Simulation summary

## trigonal Cd₈S₇Se (P3m1, trigonal)
PET-OMAD-S (machine-learned potential) results
formation energy: -0.6 eV per atom

## monoclinic Zn₆MoWN₈ (Pm, monoclinic), +1% biaxial strain in the (010) plane
DFT (r2SCAN) results
longest distance from W to its first shell of neighbours: 1.886 Å
strain normal to the (010) plane: -0.891 %

## rock-salt tin antimonide, +1% biaxial strain in the (001) plane
DFT (PBEsol) results
remark: without LO-TO splitting
highest zone-center phonon frequency: 95 cm⁻¹

## open-framework silicon (Si24) (Cmcm, orthorhombic)
DFT (PBEsol) results
remark: doubtful
shear modulus (Hill average): 46.38 GPa
Young's modulus (Hill average): 117.0 GPa
Poisson's ratio (Hill average): 0.261
Vickers hardness (empirical estimate): 7.004 GPa
longitudinal speed of sound in a polycrystal: 8.144 km/s
transverse speed of sound in a polycrystal: 4.631 km/s
measured: Si (Fd-3m): shear modulus 68.1 GPa (isotropic-solid value), Young's modulus 165 GPa (bulk), Poisson's ratio 0.22 (298 K), Vickers hardness 1100 kgf/mm², longitudinal speed of sound 8429 m/s; Si (cubic, Fd-3m): transverse speed of sound 5.344 km/s (0 K)

## rhombohedral Ti₂Pd₂AlP (R3m, rhombohedral)
GW (G₀W₀@PBE) results
calculated smallest direct gap: 0.793 eV

## Bi2O2Se (I4/mmm)
DFT (PBE) results
lattice constant a: 3.924 Å
lattice constant c: 12.39 Å
density: 9.204 g/cm³
mean distance to the nearest neighbour: 2.536 Å
shortest distance from Bi to its first shell of neighbours: 2.341 Å
longest distance from Bi to its first shell of neighbours: 2.341 Å
measured: a = 3.88, c = 12.16 Å (tetragonal layered)

## Mg2Cd4Se3Te3 (P3m1), -2.4% uniaxial strain along [11-20], other dimensions held
DFT (PBEsol) results
mean electron effective mass: 0.09 electron masses

## orthorhombic Ba₂CaNb₃O₉ (Cmmm, orthorhombic), -1% uniaxial strain along [100]
PET-OMAD-S (machine-learned potential) results
volume: 13 Å³ per atom

## zinc chloride (ZnCl₂), atomically thin sheet
PET-OMat-S (machine-learned potential) results
mean in-plane Young's modulus of the sheet: 29.56 N/m

## rhombohedral Zr₃Mo₃Bi₂ (R32, rhombohedral)
revPBE results
calculated band gap: 0.0 eV

## monoclinic Na₄ZrCO₆ (C2, monoclinic), -1.5% biaxial strain in the (010) plane
DFT (PBE) results
energy relative to the unstrained cell: 1.070 meV/atom
mean in-plane stress, positive in tension: -0.659 GPa

## orthorhombic MnFe₇ (Cmmm, orthorhombic), +1% biaxial strain in the (010) plane, other dimensions held
LDA (VWN) results
net magnetic moment: 1.9 μB per atom